First-principles data

According to HSE, S on the Te site (S_Te) (3-fold site) in a sheet of diantimony tritelluride (sublattice concentration 1/36) (remark: doubtful) has an E_vac − E_CBM of 4.30 eV.
At the GGA-PBEsol level, the (110) surface plane of dilithium metasilicate (Cmc21) (film thickness 14.0 Å) shows an E_vac − E_CBM of 1.49 eV.
At the r²SCAN level, the (10-11) surface plane of ilmenite-type sodium manganese trichloride (film thickness 10.8 Å) shows an E_vac − E_CBM of 2.68 eV.
According to r²SCAN, a 2D sheet of ZrHf4S8Te2 has an E_vac − E_CBM of 4.98 eV.
At the r²SCAN level, a sheet of Ga4Te2SeS shows an E_vac − E_CBM of 3.86 eV.
At the GGA-PBEsol level, the (11-20) surface of CdS (R3m) (6.2 Å film) shows an E_vac − E_CBM of 4.08 eV. In experiments on CdS (P63mc), the electron affinity is 4.8 eV (single crystal, photoemission).
According to r²SCAN+rVV10, a 2D sheet of Pt2MnSe6 (C2/m) (2 ML) has an E_vac − E_CBM of 5.07 eV.
According to r²SCAN+D4, the (110) surface plane of Fr2Te3 (Cmc21) (film thickness 13.9 Å) has an E_vac − E_CBM of 3.00 eV.
At the mTASK level, the (001) surface plane of Ag2BaGeS4 (I222) (film thickness 11.9 Å) shows an E_vac − E_CBM of 2.51 eV.
At the GGA-PBEsol level, the (100) surface plane of BaSbO2Cl (Cmcm) (film thickness 8.7 Å) shows an E_vac − E_CBM of 4.07 eV.
At the DFT-LDA level, a 2D sheet of aurous iodide (C2/m) (1L) shows an E_vac − E_CBM of 3.08 eV.
At the r²SCAN+D3(BJ) level, a 2D sheet of Sn3Zr2S3Se7 (Cm) (2 ML) (remark: doubtful) shows an E_vac − E_CBM of 6.01 eV.